{"formula": "(10-1)-oriented Ca3MoO6 surface", "sg": "#14", "xc": "r2SCAN", "surface energy [J m⁻²]": 1.03}
{"formula": "In2SnO5", "sg": "#63", "xc": "HSE06", "formation energy from the elements [eV/atom]": -1.61}
{"formula": "TaMn2Al5", "sg": "I4/mmm", "xc": "r2SCAN", "K0 [GPa]": 111}
{"formula": "HfSnO4", "sg": "#13", "xc": "HSE06", "formation energy from the elements [eV/atom]": -2.63}
{"formula": "Pd3Te4", "sg": "P-3m1", "xc": "r2SCAN", "rigidity modulus [GPa]": 25, "Young's modulus (Y) [GPa]": 69}
{"formula": "La2HfSe5", "sg": "#62", "xc": "r2SCAN", "rigidity modulus [GPa]": 34, "Young's modulus (Y) [GPa]": 88}
{"formula": "δ-LiAlO2", "xc": "r2SCAN", "total magnetic moment per atom [μB per atom]": 0.00}
{"formula": "SrZnO2", "sg": "#152", "xc": "HSE06", "cell volume per atom [Å3/atom]": 15.2, "lab value": "SrZnO2 (Pnma): volume 13.90 Å³/atom (diffraction)"}